Calculations on Hg2CdO2(SO4) in P-1 with the Bethe-Salpeter equation for an X-ray absorption spectrum (on r2SCAN's bands) (remark: at one of O's 6 sites) yield a BSE-calculated cross-section σ at the first peak of the oxygen K-edge NEXAFS spectrum of 2.78 Mb.

Calculations on CdSb2O6 in P-31m, trigonal with r2SCAN yield a bulk modulus B of 128 GPa.

With PBEsol, we obtain for gamma-Nb4N3 in I4/mmm, tetragonal a bulk modulus B of 305 GPa.

Calculations on CdAlSbTe in Pca21 with a fit to the RPA's screening (on r2SCAN's bands) yield a range-separation parameter of 1.12 Å⁻¹.

Calculations on the (010) PrRhIn4 surface in Cmcm, orthorhombic with r2SCAN+rVV10 yield an E_surf of 1.18 J m-2.

Calculations on hexagonal Mn5Si3 with r2SCAN yield a density of 5.90 g/cm³, an energy above the convex hull of competing phases of -61 meV per atom, a cohesive energy per atom of 4.14 eV atom⁻¹ and a DOS at EF of 0.35 per eV per atom. When Mn5Si3 (P63/mcm) is measured, the density is 6.02 g/cm³ (hexagonal, theoretical density).

With LDA, we obtain for Sr2CaRh in Cmcm, orthorhombic a magnetic moment per atom of 0.00 μB/atom.

Calculations on LiYPdGe2 in I-4m2, tetragonal with r2SCAN yield a cell volume per atom of 17.8 Å³ per atom.

With r2SCAN+U, we obtain for Mg3FeGe2O8 in Pmc2_1, orthorhombic a magnetic moment per atom of 0.00 μB/atom.

With r2SCAN, we obtain for V5P2N in Pbam, orthorhombic an E_f of -0.98 eV atom⁻¹.

With Eliashberg theory (on r2SCAN's linear response, with PBEsol's spin-orbit correction), we obtain for La4ThSbTe4 in I4/m, tetragonal (spin-orbit: if heavy) a ξ_clean (r²SCAN, incl. spin-orbit coupling correction, if any) of 2395 nm and a λ⟨ω²⟩ (r2SCAN, with any SOC correction) of 46 meV².

Calculations on Cu2ZnIn2S5 in Cm, monoclinic with HSE06 yield a magnetic moment per atom of 0.00 μB/atom.

With r2SCAN+rVV10, we obtain for ZrSnF6 in Cmme, orthorhombic a cell volume per atom of 13.8 Å³ per atom. In experiments on ZrSnF6 (P2/c), the volume is 13.83 Å³/atom (295 K, diffraction).

Calculations on tetragonal spinel zinc manganite with r2SCAN+U (remark: without LO-TO splitting) yield a maximum zone-center phonon frequency (no LO-TO splitting) of 670 cm-1. Experiment gives it a highest zone-centre phonon of 679 cm⁻¹ (tetragonal spinel, ceramic, 300 K, micro-Raman scattering).

Calculations on TaNiGe in Pnma, orthorhombic with r2SCAN+rVV10 yield a modulus of elasticity in shear of 87 GPa and a modulus of elasticity in tension of 230 GPa.

With r2SCAN+rVV10, with independent particles, we obtain for ZnIn2SnSb4 in I-42m, tetragonal (gap: own, wavelength: 193, period: 100, width: 30, height: 150) a n (film, λ = 193 nm) of 0.81 and a film k at 193 nm of 2.10.